rev-vdW-DF2 gives HBr phase III (Cmc2_1, orthorhombic) an electron effective mass of 0.37 m_e.
In experiments on C28H30O2S2 (P-1), the volume is 9.95 Å³/atom (293 K, diffraction). HSE06+D3(BJ) predicts that C28H30O2S2 (P-1, triclinic) (remark: doubtful: the cell isn't fully relaxed) has an atomic volume of 9 Å³/atom.
r2SCAN-L gives CoCuO4 (Cmmm, orthorhombic) (with the lattice vectors of IrCuO4) a DOS within ~0.2 eV of EF of 0.590 states/eV per atom, a spin polarization ratio near the Fermi energy of -42.10 % and a largest on-site spin moment of 0.883 μ_B.
MS2 gives HfSnO4 (P-4m2, tetragonal) (pressure: 6 GPa) an atomic volume of 11 Å³/atom.